First-principles data

Ti3NbC3 (space group Cmcm) / HISS / density of states within about 0.4 eV of the Fermi energy 0.274 states/eV per atom
B2 MgO, pressurized to 16 GPa / HSE06+BSE / n(589 nm) with excitonic effects 1.901; vs lab value: MgO (Fm-3m) at ambient pressure: refractive index 1.74 (mean index)
Li2SiWO6 (space group R3) / PET-OMat-S (machine-learned potential) / lowest zone-centre optic mode frequency (negative when imaginary) 136.7 cm^-1
BaSrCa2Bi2O (space group I4mm) / MACE-MPA-0+D3(BJ) (machine-learned potential) / formation energy from the elements -1.65 eV/atom
CaLuCuS3 (space group Cmcm) / BEEF-vdW / volume per atom 20.5 Å³ per atom
Ta3Si5Ge (space group C2) / r²SCAN-L / formation energy from the elements -0.30 eV/atom
Nb5Au (space group C2/m) / PET-MAD-S 1.6 (machine-learned potential) / K_0 150 GPa
Zr5Rh4Co (space group P4/mmm) / DFT (r2SCAN) / density of states within about 0.2 eV of the Fermi energy 1.002 states/eV per atom
TiTaMn4 (space group P-3m1) / MVS (remark: doubtful) / density of states within about 0.4 eV of the Fermi energy 0.762 states/eV per atom / degree of spin polarisation around E_F 41.25 % / highest spin moment of any atom 1.684 μ_B
cubic BaZrO3 (space group Pm-3m), -3% biaxial strain in the (110) plane / HISS / calculated electronic band gap 5.37 eV; vs lab value: unstrained BaZrO3 (perovskite, Pm-3m): band gap 5.0 eV (powder, optical spectroscopy)
cubic Mn2FeGa / hybrid DFT (HSE06) (remark: doubtful) / calculated electronic band gap 0.00 eV
Nb3V (space group Cmcm), ε_[001] = -1%, uniaxial / BEEF-vdW / volume per atom 17.0 Å³ per atom
Sc3Cu3SeS5 (space group P31m) / r²SCAN+D3(BJ) / electron effective mass m* 0.85 m_e
SnSc2Se4 (space group R-3m) / OFR2 (remark: doubtful: it includes the strain energy of another functional's geometry) / formation energy from the elements -1.35 eV/atom
ScSe4 (space group P4/mcc) / WC / volume per atom 22.9 Å³ per atom
tetragonal PbWO4, ε_[001] = -0.5%, uniaxial / HSEsol / calculated E_g (direct) 4.542 eV; vs lab value: unstrained PbWO4 (scheelite, I41/a): band gap 3.9 eV
Fe2Co5Ni5 (space group C2/m), +1% (010) biaxial strain / BEEF-vdW / density of states within about 0.4 eV of the Fermi energy 1.016 states/eV per atom / degree of spin polarisation around E_F -66.32 % / highest spin moment of any atom 2.669 μ_B
Co5Fe3 (space group Pmmm) / DFT (PBEsol) / mass density 8.852 g/cm³ / average nearest-neighbor distance 2.399 Å / cell length a 2.786 Å / b lattice parameter 3.945 Å / c lattice constant 7.888 Å / average nearest-neighbor distance at the 12-coordinate Fe site 2.536 Å
Pb2SiGe2 (space group Cm) / PET-MAD-S 1.6 (machine-learned potential) / volume per atom 28.9 Å³ per atom
TlMnF6 (space group R-3) / PBEsol+SOC / density of states within about 0.2 eV of the Fermi energy 0.372 states/eV per atom / highest spin moment of any atom 2.769 μ_B / highest atom-resolved orbital moment m_L in absolute value 0.024 μ_B
LiNi2IO6 (space group R3) / hybrid DFT (HSE06) / magnetic moment 0.00 μB/atom
KV2S2O (space group P4/mmm) / r²SCAN+D3(BJ)-ATM / formation energy from the elements -1.81 eV/atom
NbRh4Al (space group F-43m) / PET-OMat-S (machine-learned potential) / K_0 213 GPa
Mn7Ru (space group Im-3m) / MACE-MPA-0 (machine-learned potential) / formation energy from the elements 0.04 eV/atom